Within diffusion Monte Carlo on cohesion (with LDA's fixed nodes, against r2SCAN), pyrite-type MgTe2 is found to have a DMC correction to the cohesive energy of 0.04 eV per atom.
Experimentally, FeSiO3 (C2/c) has a bulk modulus of 113 GPa (clinoferrosilite, C2/c, single crystal, isothermal, third-order Birch-Murnaghan fit, high-pressure phase extrapolated to zero pressure, high-pressure single-crystal XRD). Within r2SCAN+U, FeSiO3 [C2/c] is found to have a K0 of 83 GPa.
Within r2SCAN+U, LiFeGeO4 [Imma] is found to have a net magnetic moment μ of 0.00 μB per atom.
Within r2SCAN+rVV10, monoclinic Co3Se4 is found to have a net magnetic moment μ of 0.00 μB per atom.
Within AFQMC on cohesion (with the RPA's size correction), ilmenite-type MgGeO3 [R-3] is found to have an AFQMC cohesive energy of 5.17 eV per atom and a proportion of the cohesion energy arising from correlation effects of 37.9 %.
CdAsP [Pna2_1] was studied in r2SCAN+rVV10, where its density equals 4.85 g/cc, its energy above the lowest-energy combination of other phases equals 34 meV/atom and its cohesive energy per atom equals 2.77 eV per atom.
Ca5Al2Sb6 [Pbam] was studied in r2SCAN+rVV10, where its volume equals 28.9 A^3/atom.
Within diffusion Monte Carlo on cohesion (with LDA's fixed nodes), Ag2ZrTeO6 [R-3] is found to have an E_coh (DMC) of 4.46 eV per atom.
The (111) face of L12 MnPt3 was studied in r²SCAN, where its work function φ equals 5.13 eV.
When FeAs2 (Pnnm) is measured, the band gap is 0.2 eV (marcasite). Within HSE, loellingite FeAs2 is found to have a theoretical Eg^dir of 1.74 eV and a theoretical band gap in the presence of spin-orbit coupling of 1.31 eV.
NdOsCl [P-3m1] was studied in HSE (remark: 4f levels left out), where its theoretical band gap equals 0.00 eV.
Experimentally, Ba4OCl6 (P63mc) has a volume of 29.31 Å³/atom (diffraction). Within r²SCAN, Ba4OCl6 [P6_3mc] is found to have a volume of 30.0 A^3/atom.
Within r²SCAN, the (011) face of MnFeB [C2/m] is found to have a work function φ of 4.77 eV.
Within HSE, Sb3O4F [P2/c] is found to have a theoretical band gap of 3.58 eV.
Within r²SCAN, the (10-10) face of Y3CuGeSe7 [P6_3] is found to have an ionization energy of 5.56 eV.
Within rev-vdW-DF2, TlOH·H2O [Cmc2_1] is found to have a density of 5.66 g/cc and an energy above the lowest-energy combination of other phases of -6 meV/atom.